DFT results

HSE predicts that the (100) surface of SrZn3 (space group Pmmn) (8.6 Å film) has a workfunction of 3.27 eV.
r²SCAN gives the (010) surface plane of Y6PdCu5 intermetallic (space group Cmmm, orthorhombic) (7.3 Å thick layer) a workfunction of 3.21 eV.
r²SCAN predicts that the (100) surface plane of RuIr5 intermetallic (space group Cmmm, orthorhombic) (7.6 Å thick layer) has a workfunction of 5.55 eV.
MS-B86bl predicts that the (010) surface plane of Cu2SnTe3 (copper tin telluride) (space group Imm2, orthorhombic) (12.9 Å thick layer) (remark: doubtful) has a workfunction of 4.38 eV.
LDA predicts that an ultrathin sheet of VS2 (vanadium sulfide) (space group Cmce, orthorhombic) (number of layers: 1) (remark: doubtful) has a workfunction of 6.30 eV.
GGA-PBEsol predicts that the (11-20) TlRuTeO6 surface (space group P312, trigonal) (5.3 Å thick layer) has a workfunction of 6.03 eV.
rVV10 gives a sheet of Ni3GaTe2 (space group P63/mmc) (4 layers) a workfunction of 4.45 eV.
r²SCAN predicts that the (11-20) surface plane of SrRhZnIn intermetallic (space group R3m, rhombohedral) (4.4 Å thick layer) has a workfunction of 3.13 eV.
HSE gives a (101) thin film of La3Ti2N6 (lanthanum titanium nitride) (approximately 8 Å thick, indexed in the unit cell of the ordered structure) (remark: doubtful: this k-mesh is coarse for a metal) a workfunction of 4.22 eV.
r²SCAN+D3(BJ) predicts that an ultrathin sheet of HfTeHI (space group R3m, rhombohedral) (layer count 3) (remark: doubtful) has a workfunction of 2.39 eV.
r²SCAN predicts that the (10-10) surface of IrCo (space group P-3m1) (9.2 Å film) (remark: doubtful) has a workfunction of 5.13 eV.
r²SCAN predicts that the (110) surface of LaAuIn (space group Pnma) (8.1 Å film) has a workfunction of 3.28 eV.
r²SCAN+D3(BJ)-ATM+SOC gives the (010) surface plane of FrCuAs (francium copper arsenide) (space group C2/m, monoclinic) (8.3 Å thick layer) a workfunction of 3.81 eV.
r²SCAN predicts that the (010) surface plane of Ta3W2Mo intermetallic (space group Cmmm, orthorhombic) (13.6 Å thick layer) has a workfunction of 4.75 eV.
r²SCAN predicts that the (010) surface plane of Sr2IrAuIn4 intermetallic (space group Amm2, orthorhombic) (6.7 Å thick layer) has a workfunction of 3.32 eV.
HSE03 predicts that an ultrathin sheet of CuZnBi intermetallic (space group Cmcm, orthorhombic) (layer count 2) (remark: doubtful) has a workfunction of 4.04 eV.
WC predicts that the (100) surface plane of Y2Pt2In intermetallic (space group P4/mbm, tetragonal) (3.8 Å thick layer) has a workfunction of 2.17 eV.
LDA predicts that the (110) surface of MgPd2Cu (space group Fm-3m) (6.4 Å film) has a workfunction of 4.55 eV.
GGA-PBEsol predicts that the (0001) surface of RhNi3 (space group P63/mmc) (8.2 Å film) has a workfunction of 5.19 eV.
MGGAC gives the (110) surface of ZrTiPdIn (space group P4mm) (12.8 Å film) a workfunction of 4.16 eV.
GGA-PBEsol gives the (010) surface plane of Ag5Cu4 intermetallic (space group Fmmm, orthorhombic) (6.1 Å thick layer) a workfunction of 4.55 eV.
HSE gives the (110) surface plane of Ti4Nb3 intermetallic (space group I4/mmm, tetragonal) (6.9 Å thick layer) a workfunction of 4.62 eV.
vdW-DF3-opt1 predicts that the (010) surface of MnP-type IrSi (space group Pnma) (8.1 Å film) has a workfunction of 5.13 eV. In experiments on IrSi (Pnma), the work function is 5.08 eV (photoemission in UHV).
GGA-PBEsol gives a (001) thin film of NiAu2 intermetallic (roughly 13 Å in thickness, outermost Au sites occupied by Cu) a workfunction of 4.65 eV.
r²SCAN gives the (10-11) surface plane of VCo6Ge6 (vanadium cobalt germanide) (space group P6/mmm, hexagonal) (3.7 Å thick layer) (remark: doubtful) a workfunction of 4.55 eV.
GGA-PBEsol predicts that the (11-20) surface plane of Y4Ag2InGa intermetallic (space group R-3m, rhombohedral) (10.2 Å thick layer) has a workfunction of 3.61 eV.
r²SCAN predicts that the (100) surface plane of Ti2PtNi2 intermetallic (space group P4/mbm, tetragonal) (13.4 Å thick layer) has a workfunction of 3.96 eV.
GGA-PBEsol gives the (100) surface plane of Ti5Zn2Al intermetallic (space group I4/mmm, tetragonal) (4.0 Å thick layer) a workfunction of 3.86 eV.
GGA-PBEsol gives a (001) thin film of FeNi2 intermetallic (roughly 9 Å in thickness, outermost Fe sites occupied by Pt) a workfunction of 5.25 eV.
HSE predicts that the (100) surface plane of CdSn4Se5 (cadmium tin selenide) (space group I4/m, tetragonal) (4.7 Å thick layer) (remark: doubtful) has a workfunction of 4.46 eV.
r²SCAN predicts that the (0001) surface plane of NiAl6 intermetallic (space group R-3, rhombohedral) (11.2 Å thick layer) has a workfunction of 4.01 eV.
HISS predicts that the (100) surface of SrMg2Rh2 (space group P4/mbm) (7.8 Å film) has a workfunction of 3.74 eV.